Calculated properties

1. BaSrCaTeO6 (Cm): r2SCAN (remark: doubtful) directionally averaged hole effective mass (harmonic mean) 2.553 m_0
2. Cu2CdSiSe2Te2 (Fmm2): WC calculated E_g^dir 0.152 eV
3. Ta3ZrC4 (Pmmm): HSE06 θ_D^el 634.6 K
4. TaWAs2 (Imm2): LDA bulk modulus B_0 216 GPa
5. Sn3SSeTe (P3m1): PBEsol mean atomic volume 26.9 Å³ per atom
6. Sr4SnGeO8 (C2/m): HSE06 (remark: doubtful: it includes the strain energy of another functional's geometry) formation energy per atom -2.46 eV per atom
7. AgCuIn2Te4 (I-42m): r²SCAN+D3(BJ) mean atomic volume 31.5 Å³ per atom
8. InGaS3 (P2_1/m): LDA (remark: without LO-TO splitting) highest Γ-point phonon frequency 394 cm⁻¹
9. In2GeTe (I-42d): HSE06 formation energy per atom -0.22 eV per atom
10. 3C-SiC, sheared by +2.25% between the [110] and [001] axes: PBEsol calculated electronic band gap 1.11 eV [lab value: unstrained SiC (3C, zincblende, F-43m): band gap 2.4 eV (298 K)]
11. ilmenite-type SnTiO3: r2SCAN (remark: doubtful) Tr(κ_L)/3 at room temperature 9.177 W/m·K, Tr(κ_L)/3 at room temperature with zero isotopic mass variance 9.272 W/m·K
12. B11 TiAg (P4/nmm): PBEsol formation energy per atom -0.08 eV per atom [lab value: formation enthalpy -3.199 kJ/mol (powder, direct synthesis calorimetry)]
13. Cd3ZnHgSe4Te (Cm): r2SCAN mean atomic volume 28.8 Å³ per atom
14. Sc2Ta3TiFe6 (I4mm): r²SCAN+rVV10 mean atomic volume 14.1 Å³ per atom
15. InAl3P2Bi2 (Amm2): r2SCAN mean atomic volume 27.1 Å³ per atom
16. TiWP2 (P-3m1): MACE-MPA-0 (machine-learned potential) (remark: without LO-TO splitting) highest Γ-point phonon frequency 427 cm⁻¹